Simulation summary

## BaNi2Ge [P6_3/mmc, no. 194], (0001) facet, no spin
r²SCAN results
work function: 1.95 eV

## Ti6IrNbO16 [C2/m, no. 12]
r²SCAN results
computed band gap: 0.84 eV

## Te7S2 [C2], temperature: 300, bands: hse06, carriers: holes, doping: 19
perturbation theory (r2SCAN) results
electronic permittivity, as AMSET was given it: 18.2

## ordered SnAs1.5P0.5 [Imm2, no. 44], temperature: 300
r2SCAN+rVV10 results
lattice thermal conductivity in its best direction at 300 K by the Boltzmann equation in r2SCAN: 8.71 W/(m K)
mean lattice thermal conductivity with one isotope of each element at 300 K by the Boltzmann equation in r2SCAN: 6.57 W/(m K)
share of the heat-carrying phonons' scattering that is by four-phonon collisions at 300 K by the Boltzmann equation in r2SCAN: 11.0 %
free path beyond which half of the heat is carried at 300 K by the Boltzmann equation in r2SCAN: 169.9 nm
lattice thermal conductivity along a at 300 K by the Boltzmann equation in r2SCAN: 8.71 W/(m K)
lattice thermal conductivity along b at 300 K by the Boltzmann equation in r2SCAN: 8.25 W/(m K)

## SrMgZnSb2 [P3m1, no. 156]
r²SCAN results
net moment: 0.00 μB per atom

## SnSbAs [P4/nmm, no. 129]
r²SCAN results
density: 6.76 g/cm³
energy above competing phases: 93 meV/atom
cohesive energy: 2.85 eV/atom
states at Fermi level: 0.35 per eV per atom

## SnGe4Si5 [I-4]
HSE06 results
computed least direct gap: 1.70 eV
density: 4.09 g/cm³
energy above competing phases: 37 meV/atom

## FeNbO4 (iron(III) niobate) [Pmmn, no. 59]
r2SCAN+U results
energy of formation: -2.45 eV per atom

## La14Ti12O45 [P312]
r2SCANh results
energy of formation: -3.65 eV per atom

## Lu2Sn2O7 (lutetium stannate) [Fd-3m, no. 227], temperature: 300
Boltzmann equation in PET-MAD, on a structure that the potential relaxed and DFT didn't results
share of the lattice thermal conductivity that is tunnelling between modes at 300 K by the Boltzmann equation in a learned potential: 17.72 %
share of the heat-carrying phonons' scattering that is by four-phonon collisions at 300 K by the Boltzmann equation in a learned potential: 14.9 %
free path beyond which half of the heat is carried at 300 K by the Boltzmann equation in a learned potential: 21.8 nm
lattice thermal conductivity along a at 300 K by the Boltzmann equation in a learned potential: 3.13 W/(m K)
lattice thermal conductivity along b at 300 K by the Boltzmann equation in a learned potential: 3.13 W/(m K)
lattice thermal conductivity along c at 300 K by the Boltzmann equation in a learned potential: 3.13 W/(m K)

## SrTcO3 [I4/mcm, no. 140]
r²SCAN results
computed least direct gap: 1.25 eV

## FeAlBP3O12 [P-3, no. 147]
r2SCAN+U results
energy of formation: -2.57 eV per atom

## Tl2SeO3 (thallium selenite) [P-3m1, no. 164]
DD-RSH-CAM with spin-orbit coupling results
computed excess of the least direct gap over the band gap by DD-RSH-CAM: 0.09 eV

## Cu2In2O5 [Pna21]
Meep, on r2SCAN+U with the gap of HSE06 results
wire-grid extinction ratio at 365 nm: 2.1 dB
wire-grid transmittance at 365 nm: 92 %

## Hf2MoRe [Fm-3m]
r²SCAN results
bulk modulus: 187 GPa

## Tl6WO12 [R-3, no. 148]
r²SCAN results
volume: 13.6 Å³ per atom

## HfIrSn [F-43m]
r²SCAN results
energy above competing phases: -32 meV/atom
states at Fermi level: 1.18 per eV per atom

## Zn7InCrSn3ON11 [Pm, no. 6]
r²SCAN results
density: 6.22 g/cm³
energy above competing phases: 24 meV/atom
cohesive energy: 3.63 eV/atom

## BiIn2Se4 [Imma, no. 74]
r2SCAN+rVV10 results
density: 6.14 g/cm³
energy above competing phases: 87 meV/atom
cohesive energy: 3.17 eV/atom
states at Fermi level: 0.24 per eV per atom

## PtZn4 [P2_13, no. 198]
r²SCAN results
net moment: 0.00 μB per atom

## La2MoO6 [I4_1/acd, no. 142]
r2SCANh results
volume: 14.9 Å³ per atom
experiment: La2MoO6 (I-42m): volume 14.85 Å³/atom (diffraction)

## LuMoO4 [C2/c]
r2SCAN+U results
volume: 11.7 Å³ per atom

## Y2BeO4 [Pnma]
r²SCAN results
volume: 13.0 Å³ per atom
experiment: volume 12.98 Å³/atom (diffraction)

## γ′-vanadium pentoxide, temperature: 300
HSE06 results
lattice thermal conductivity in its best direction at 300 K by the Boltzmann equation in HSE06: 2.46 W/(m K)
mean lattice thermal conductivity with one isotope of each element at 300 K by the Boltzmann equation in HSE06: 1.48 W/(m K)
share of the heat-carrying phonons' scattering that is by four-phonon collisions at 300 K by the Boltzmann equation in HSE06: 35.9 %
free path beyond which half of the heat is carried at 300 K by the Boltzmann equation in HSE06: 1.8 nm
lattice thermal conductivity along a at 300 K by the Boltzmann equation in HSE06: 0.90 W/(m K)
lattice thermal conductivity along b at 300 K by the Boltzmann equation in HSE06: 2.46 W/(m K)
experiment: V2O5 (Pmmn): thermal conductivity 4.4 W/(m K) (298 K)

## Cu5Te4 [Pmm2, no. 25]
r²SCAN results
shear modulus: 11 GPa
Young's modulus: 28 GPa

## Mg2Hg [P6222], (11-20) surface
r²SCAN results
work function: 3.85 eV

## LaMg2TaN4 [P3_121, no. 152]
r²SCAN results
bulk modulus: 108 GPa

## InAlTe2ICl [P3m1, no. 156]
r2SCAN+rVV10 with independent particles and HSE06's gap, at long wavelengths results
long-wave birefringence by independent particles: 0.073
long-wave refractive index by independent particles: 2.35

## CsSrBi [P4/nmm, no. 129], temperature: 300
r²SCAN results
lattice thermal conductivity along c at 300 K by the Boltzmann equation in r2SCAN: 0.49 W/(m K)

## Y3MgN [Pm-3m, no. 221]
r2SCAN, with independent particles results
film's extinction coefficient k at 365 nm: 2.43
film's refractive index n at 365 nm: 1.98

## KTl2LaS3 [P2_1/m, no. 11], (0 0 1) facet
r2SCAN+rVV10 results
surface energy: 0.18 J/m²

## As2SeS2 [P2_1/c, no. 14]
r2SCAN+rVV10 results
bulk modulus: 20 GPa